First-principles data

crystal & space group & system & theory & remark & result & expt. \\
\hline
ZnCuNI & R3m & - & SevenNet-0 (machine-learned potential) & - & softest optical mode frequency at q = 0 (negative if unstable) -47.32 cm^-1 & - \\
Ni5CoIr2Si8 & Pm & - & r2SCAN meta-GGA & - & density of states within about 0.4 eV of the Fermi energy 0.298 states/eV per atom & - \\
trinickel tetrasulfide (Ni3S4) & Fd-3m & +1.5% uniaxial strain along [111] & r2SCAN meta-GGA & - & mean atomic volume 14.9 Å3/atom & unstrained Ni3S4 (Fd-3m): volume 16.05 Å³/atom (diffraction) \\
In2Ti4NO & P-3m1 & - & DFT (PBEsol) & - & E_f -1.32 eV atom⁻¹ & - \\
InB3N4 & Pmm2 & - & DFT-LDA & - & mean atomic volume 10.7 Å3/atom & - \\
ordered Cd0.25Mg0.75S0.75Se0.25 & P3m1 & - & DFT (PBEsol) & - & density ρ 3.125 g/cm3; average distance from each atom to its closest neighbor 2.465 Å; a 4.087 Å; c 13.24 Å; average Mg-site bond length (4 nearest neighbors) 2.481 Å & - \\
KScO2 & I41/amd & - & vdW-DF & doubtful & directionally averaged hole effective mass (harmonic mean) 2.092 m0 & - \\
PtNaRbI6 & F-43m & - & DFT (PBE) & doubtful: it includes the strain energy of another functional's geometry & E_f -0.79 eV atom⁻¹ & - \\
Sn3ZrS8 & R-3m & +0.75% biaxial strain in the (0001) plane & r2SCAN meta-GGA & - & computed minimum direct band gap 1.129 eV & - \\
La2GeSiO7 & Cm & - & r2SCAN meta-GGA & - & mean atomic volume 15.3 Å3/atom & - \\
CuAgSr4O8 & C2/m & -4.5% biaxial strain in the (001) plane & DFT (PBE) & - & longest O–neighbour distance in the first coordination sphere 2.100 Å; ε_zz (z normal to the (001) plane) 3.310 % & - \\
CuCdGeSiO6 & R3 & - & PBEsol+D3(BJ) & - & density of states within about 0.2 eV of the Fermi energy 0.309 states/eV per atom; spin polarization P close to the Fermi level -99.40 %; highest spin moment of any atom 0.601 Bohr magnetons & - \\
ordered ZrGe0.5Si0.5O4 & I-4 & -1.5% biaxial strain in the (110) plane & DFT (PBEsol) & - & mean atomic volume 10.0 Å3/atom & - \\
ordered Hf0.5Ti0.5S2 & P2_1/m & - & r2SCAN meta-GGA & - & density ρ 5.197 g/cm3; average distance from each atom to its closest neighbor 2.483 Å; a 6.434 Å; cell length b 3.704 Å; c 9.985 Å; conventional-cell β 107.8 degrees & - \\
ordered Mg0.5Zn0.5O & P-6m2 & - & MACE-MPA-0+D3(BJ) (machine-learned potential) & - & E_f -2.20 eV atom⁻¹ & - \\
Ga2NP & R3m & -2.4% uniaxial strain along [0001] & DFT (PBEsol) & - & mean atomic volume 15.3 Å3/atom & - \\
ordered Cd0.5Zn0.5Se0.5Te0.5 & P3m1 & - & DFT (PBE) & without LO-TO splitting & highest optical phonon frequency at Γ 193 cm^-1 & - \\
HfGe & Fm-3m & - & PET-OMAD-S (machine-learned potential) & without LO-TO splitting & highest optical phonon frequency at Γ 228 cm^-1 & - \\
Co2Mo & Fd-3m & on the lattice of NbCo2 & LDA (VWN) & - & computed electronic band gap 0.00 eV & - \\
ScY & P-6m2 & +2.4% biaxial strain in the (0001) plane & SCAN & - & mean atomic volume 30.0 Å3/atom & - \\
SnAlAg & I4mm & - & DFT (PBEsol) & - & computed electronic band gap 0.00 eV & - \\
alpha-tungsten diphosphide & - & +1.6% uniaxial strain along [010], other dimensions held & SCAN & - & density of states within about 0.2 eV of the Fermi energy 0.257 states/eV per atom & - \\
ordered ReS1.5Te0.5 & P3m1 & - & DFT (PBEsol) & - & magnetic moment per atom 0.06 Bohr magnetons per atom & - \\
Na2LiGa3S3Se3 & P31m & P31m order with 67% unlike pairs & rSCAN & - & computed electronic band gap 1.28 eV & - \\
ScZnAlO4 & R3m & -3.6% biaxial strain in the (0001) plane & rigid-ion Morse (force field) & - & energy difference ΔE with respect to the unstrained lattice 29.09 meV per atom; average in-plane stress (σ_xx + σ_yy)/2 (tensile > 0) -12.92 GPa & - \\
AuNbZrLi & Pmm2 & - & DFT (PBE) & - & softest optical mode frequency at q = 0 (negative if unstable) 30.41 cm^-1 & - \\
niobium phosphide (NbP) & I4_1md & - & MACE-MPA-0 (machine-learned potential) & - & mean atomic volume 15.5 Å3/atom & - \\
ordered KO3Br0.5Cl0.5 & R3m & +2.4% uniaxial strain along [1-100] & DFT (PBEsol) & - & mean atomic volume 16.9 Å3/atom & - \\
WMo & Cmmm & -2% biaxial strain in the (100) plane & vdW-DF-cx & doubtful: it includes the strain energy of another functional's geometry & energy difference ΔE with respect to the unstrained lattice 24.52 meV per atom & - \\
CoFePtNi & Pmmm & - & DFT (PBE) & - & mean carrier speed at the Fermi energy 3.385 10⁵ m/s; spin polarization P close to the Fermi level -55.25 %; highest spin moment of any atom 2.957 Bohr magnetons & - \\
tetragonal tungsten trioxide & P4/nmm & +3% uniaxial strain along [110] & DFT (PBEsol) & doubtful & mean strain normal to the load axis -1.038 % & - \\
potassium yttrium tetrafluoride (KYF4) & R-3m & +4.5% shear strain between [0001] and [1-100] & HSE06@PBE & - & computed electronic band gap 9.21 eV & - \\